alpha-Cu2P2O7 (C2/c): calculated and measured properties

Density: calculated: r²SCAN+rVV10 4.15 g/cm³; r2SCAN meta-GGA 4.06 g/cm³ | expt.: 4.15 g/cm³
Volume: calculated: r²SCAN+rVV10 10.96 Å³/atom; r2SCAN meta-GGA 11.19 Å³/atom | expt.: 10.97 Å³/atom (diffraction)
Curie-Weiss temperature: calculated: r2SCAN meta-GGA -79 K | expt.: -61 K (from the magnetic susceptibility, on a powder)